Task: estimate the GGA-PBEsol result for Ca2AsCl (space group P3m1) (under +1.5% of biaxial strain in the (0001) plane (on the ordered crystal's own axes)).
Answer: a-axis length 4.377 Å and unit-cell edge length c 7.151 Å

Task: estimate the GGA-PBEsol result for nitrogen-site oxygen (O_N) (site 4 of 4) in GeSi2N4 (space group Cc) (substitution level 1/16).
Answer: a-axis length 6.547 Å, cell length b 9.388 Å, unit-cell edge length c 5.699 Å, average bond length at the dopant site (3 nearest neighbors) 1.861 Å and ΔV_atom/V_atom 1.199 %

Q: What does GGA-PBEsol give for GaAl (space group Pm)?
A: The a-axis length is 4.955 Å, the cell length b is 2.882 Å, the unit-cell edge length c is 9.592 Å, the ρ_calc is 4.797 g/cc, the average distance from each atom to its closest neighbor is 2.836 Å and the angle between the a and c axes of the conventional cell is 102.2 degrees.

Q: What does r²SCAN give for thallium-site cadmium (Cd_Tl) in TlIn (space group R-3m) (with 25% cadmium)?
A: The a-axis length is 3.373 Å, the unit-cell edge length c is 16.57 Å, the average bond length at the dopant site (12 nearest neighbors) is 3.376 Å and the ΔV_atom/V_atom is -3.531 %.

Task: estimate the GGA-PBE result for silicon-site gallium (Ga_Si) in Pt2GeSi (space group Pmc2_1) (substitution level 1/8).
Answer: a-axis length 3.701 Å, cell length b 6.107 Å, unit-cell edge length c 5.731 Å, average bond length at the dopant site (8 nearest neighbors) 2.741 Å and ΔV_atom/V_atom 0.149 %

Q: What does GGA-PBEsol give for CuZnO2 (space group P3m1)?
A: The a-axis length is 3.183 Å, the unit-cell edge length c is 5.255 Å, the ρ_calc is 5.795 g/cc, the average distance from each atom to its closest neighbor is 1.941 Å and the shortest interatomic distance d_min is 1.934 Å.

Task: estimate the GGA-PBE result for Rb6PAs (space group P-6m2).
Answer: a-axis length 6.115 Å and unit-cell edge length c 10.77 Å

Q: What does r²SCAN give for marcasite-type OsP2 (space group Pnnm)?
A: The a-axis length is 5.099 Å, the cell length b is 5.911 Å and the unit-cell edge length c is 2.945 Å.
In the lab, it shows a = 5.084, b = 5.874, c = 2.904 Å (single crystal, 120 K, single-crystal X-ray diffraction, on the paper's own axes).

Task: estimate the GGA-PBEsol result for a free-standing 2D crystal of tantalum disulphide.
Answer: a-axis length 3.296 Å and height difference Δz between the highest and lowest atoms 3.115 Å

Task: estimate the PBE+D3(BJ) result for HfSnS2Se2 (space group P2/m) (at a (100) biaxial strain of +0.5%).
Answer: a-axis length 5.898 Å, cell length b 3.713 Å and unit-cell edge length c 6.588 Å

Task: estimate the GGA-PBEsol result for Ag2GaAlS4 (space group I-4).
Answer: a-axis length 5.640 Å and unit-cell edge length c 10.47 Å

Task: estimate the r2SCAN+D3(BJ) result for tellurium-site arsenic (As_Te) in BiTeF (space group P6_3mc) (substitution level 1/8).
Answer: a-axis length 4.177 Å, unit-cell edge length c 10.29 Å, average bond length at the dopant site (3 nearest neighbors) 2.814 Å and ΔV_atom/V_atom -3.970 %

Task: estimate the GGA-PBEsol result for MgCd3Zn4O8 (space group Cm).
Answer: a-axis length 11.85 Å, cell length b 6.705 Å, unit-cell edge length c 5.329 Å and angle between the a and c axes of the conventional cell 90.46 degrees

Q: What does r²SCAN give for thorium-site hafnium (Hf_Th) in thorium hexaboride (space group Pm-3m) (substitution level 1/4)?
A: The a-axis length is 4.109 Å, the average bond length at the dopant site (24 nearest neighbors) is 3.090 Å and the ΔV_atom/V_atom is 0.048 %.

Task: estimate the GGA-PBEsol result for TaRu2Al (space group P4/mmm).
Answer: a-axis length 3.088 Å, unit-cell edge length c 6.044 Å, ρ_calc 11.82 g/cc, average distance from each atom to its closest neighbor 2.647 Å and shortest interatomic distance d_min 2.639 Å

Task: estimate the PBE+D3(BJ) result for selenium-site arsenic (As_Se) (site 1 of 3) in In4Se3S (space group P3m1) (substitution level 1/12).
Answer: a-axis length 4.024 Å, unit-cell edge length c 16.15 Å, average bond length at the dopant site (3 nearest neighbors) 2.599 Å and ΔV_atom/V_atom -0.709 %